First-principles data

Q: What does DFT-PBEsol give for Sr2ZrNbO6 (P4/mmm)?
A: The DOS at the Fermi level is 0.211 states/eV per atom.

Task: estimate the DFT (r2SCAN) result for Ta<sub>3</sub>Ir<sub>3</sub>Ge<sub>2</sub>Si (P-6).
Answer: DOS at the Fermi level 0.770 states/eV per atom

Task: estimate the DFT (LDA) result for Ni<sub>6</sub>PSn<sub>2</sub> (P-62m) (at the lattice parameters of Ni<sub>6</sub>BSn<sub>2</sub>).
Answer: DOS at the Fermi level 0.200 states/eV per atom

Q: What does revPBE give for ordered Si<sub>0.5</sub>Sn<sub>0.5</sub> (Fm-3m)?
A: The DOS at the Fermi level is 0.553 states/eV per atom and the mean magnitude of the group velocity on the Fermi surface is 12.75 10⁵ m/s.

Q: What does DFT-PBE give for delta′-niobium nitride (P6<sub>3</sub>/mmc)?
A: The DOS at the Fermi level is 0.198 states/eV per atom and the mean magnitude of the group velocity on the Fermi surface is 4.570 10⁵ m/s.

Q: What does DFT-PBEsol give for SnGa (P6<sub>3</sub>mc)?
A: The DOS at the Fermi level is 0.406 states/eV per atom and the mean magnitude of the group velocity on the Fermi surface is 8.918 10⁵ m/s.

Q: What does rev-vdW-DF2 give for TiSSe (P3m1)?
A: The DOS at the Fermi level is 0.235 states/eV per atom, the mean magnitude of the group velocity on the Fermi surface is 3.279 10⁵ m/s, the Voigt–Reuss–Hill shear modulus is 25.94 GPa, the isotropic Young's modulus in the Voigt–Reuss–Hill (VRH) scheme is 63.30 GPa, the second-order elastic constant C<sub>11</sub> is 120.9 GPa and the second-order elastic constant C<sub>12</sub> is 27.20 GPa.

Task: estimate the DFT-PBE result for Ga<sub>6</sub>BSi<sub>2</sub> (P-62m) (remark: doubtful).
Answer: DOS at the Fermi level 0.423 states/eV per atom

Task: estimate the DFT-PBEsol result for AuIn2 (P-3m1).
Answer: DOS at the Fermi level 0.341 states/eV per atom

Task: estimate the DFT (LDA) result for VB (Fm-3m) (-2.25% uniaxial strain along [110]).
Answer: DOS at the Fermi level 0.264 states/eV per atom, mean magnitude of the group velocity on the Fermi surface 4.391 10⁵ m/s, E<sub>strain</sub> 5.291 meV atom⁻¹ and stress along the uniaxial loading direction (positive for tension) -7.840 GPa

Q: What does WC give for L12 FeNi<sub>3</sub>?
A: The DOS at the Fermi level is 0.756 states/eV per atom, the spin polarisation in the vicinity of the Fermi level is -60.48 % and the max. atomic spin moment m<sub>s</sub> is 2.841 μ_B.
Experiment gives it an ordered moment of 2.97 μB (Cu3Au type (L1_2), for Fe, 298 K, neutron diffraction and magnetization).

Q: What does DFT-PBE give for tetrataenite (NiFe) (P = 5 GPa)?
A: The DOS at the Fermi level is 0.595 states/eV per atom, the mean magnitude of the group velocity on the Fermi surface is 4.805 10⁵ m/s, the spin polarisation in the vicinity of the Fermi level is -24.53 % and the max. atomic spin moment m<sub>s</sub> is 2.513 μ_B.
In the lab, NiFe (alloy, Fm-3m) at ambient pressure shows an ordered moment of 2.6 μB (for Fe, neutron diffuse scattering).

Task: estimate the DFT (LDA) result for VN (P63mc).
Answer: DOS at the Fermi level 0.466 states/eV per atom and mean magnitude of the group velocity on the Fermi surface 2.319 10⁵ m/s

Q: What does DFT-PBE give for half-Heusler LiAuSb (+3% uniaxial deformation along [110], cell otherwise fixed)?
A: The DOS at the Fermi level is 0.453 states/eV per atom, the mean magnitude of the group velocity on the Fermi surface is 7.476 10⁵ m/s, the E<sub>strain</sub> is 3.951 meV atom⁻¹ and the stress along the uniaxial loading direction (positive for tension) is 1.971 GPa.

Q: What does WC give for nickel (Cmcm)?
A: The DOS at the Fermi level is 1.669 states/eV per atom, the mean magnitude of the group velocity on the Fermi surface is 2.248 10⁵ m/s, the spin polarisation in the vicinity of the Fermi level is -77.56 % and the max. atomic spin moment m<sub>s</sub> is 0.665 μ_B.
In experiments on Ni (Fm-3m), the ordered moment is 0.6 μB (for Ni, reduced to saturation at 0 K).

Q: What does DFT-PBE give for PtZnSi<sub>2</sub> (P-3m1)?
A: The DOS at the Fermi level is 0.437 states/eV per atom and the mean magnitude of the group velocity on the Fermi surface is 7.199 10⁵ m/s.